DFT results

[rSCAN] Na3Y3Se5S [Cm], at 1 GPa: computed E_g (direct) = 2.727 eV
[PBE0] S4SnTi [P3m1], pressurized to 1.5 GPa: computed E_g (direct) = 1.873 eV
[HSEsol] HfSiO4 [P-6m2], +2% biaxial strain in the (10-10) plane, other dimensions held: computed E_g (direct) = 6.287 eV
[HSE06@PBE] 2H-molybdenum(IV) telluride, (0001) plane strained biaxially by +1.5%, remaining dimensions unchanged: computed E_g (direct) = 1.366 eV [measured: MoTe2 (P63/mmc): smallest direct gap = 1.06 eV (roughly, as the A exciton's energy, at an unstated temperature, by spectroscopic ellipsometry, on exfoliated multilayer flakes)]
[PBE0] BiS3Tl [R3c], pressurized to 0.5 GPa: computed E_g (direct) = 1.745 eV
[HSE06@PBE] AlInO3 [R32], under uniaxial strain of +2.25% in the [1-100] direction: computed E_g (direct) = 4.347 eV
[hybrid DFT (HSE06)] InO7Si2Y [C2]: computed E_g (direct) = 5.243 eV
[DFT-PBE] Mo3Se8W [P-6m2], +1% equibiaxial strain in (0001): computed E_g (direct) = 1.199 eV
[DFT (LDA)] GeO4Si [Cc], -2.4% equibiaxial strain in (001): computed E_g (direct) = 4.389 eV
[GW (G₀W₀@PBE)] anatase-type zirconium oxide [I41/amd]: computed E_g (direct) = 5.887 eV [measured: ZrO2 (monoclinic, P21/c): smallest direct gap = 5.3 eV (electron energy loss spectroscopy)]
[DFT-PBEsol] Ba2STe [R-3m], on the lattice of Eu2STe: computed E_g (direct) = 0.798 eV
[HSE06@PBE] cadmium(II) chloride [R-3m], under uniaxial strain of -1.5% in the [1-100] direction: computed E_g (direct) = 4.916 eV [measured: unstrained CdCl2 (R-3m): band gap = 6.4 eV (single crystal, near-normal-incidence reflectance)]